Within AM05, cubic HfN (Fm-3m) (in the NbN lattice) is found to have a density of states N(E) averaged over approximately EF ± 0.2 eV of 0.271 states/eV per atom.
Within PET-OMat-S (machine-learned potential), Ti2Ag (I4/mmm) (+3% uniaxial strain along [110]) is found to have a cell volume per atom of 17.4 Å³ per atom.
Within SevenNet-l3i5 (machine-learned potential), rhombohedral Sb (R-3m) (-2.25% uniaxial strain along [1-100]) is found to have a cell volume per atom of 31.9 Å³ per atom. In the lab, unstrained Sb (R-3m) shows a volume of 30.14 Å³/atom (diffraction).
Within PBE+D3(BJ), zinc-blende BP (remark: without LO-TO splitting) is found to have a highest-frequency Γ mode without LO–TO splitting of 835 cm-1. Experimentally, it has a highest zone-centre phonon of 794 cm⁻¹ (zinc blende, 300 K, Raman scattering).
trigonal Li3Ag3NAs (P3m1) was studied in r2SCAN, where its calculated band-gap energy equals 0.00 eV.
Within rev-vdW-DF2, hexagonal SbBN2 (P-6m2) is found to have a theoretical density of 4.493 g/cm³, an average nearest-neighbor distance of 1.871 Å, a unit cell dimension a of 3.055 Å, a lattice parameter c of 22.02 Å and an average distance from the Sb site to its 3 nearest neighbors of 1.979 Å.
A sheet of Ge2SSe was studied in PBE (remark: doubtful: it relaxed to a cell whose proportions differ from the given one's by over 8%), where its VBM depth below vacuum equals 5.06 eV.
Within r²SCAN+D3(BJ), tetradymite-type Sb2SeTe2 (R-3m) ((0001) biaxial strain, ε = +0.8%) (remark: doubtful: the gap is so narrow that the bands may be crossed or inverted) is found to have a calculated band-gap energy of 0.12 eV. Measurements on unstrained Sb2SeTe2 (R-3m) find a band gap of 0.34 eV (296 K, optical transmission).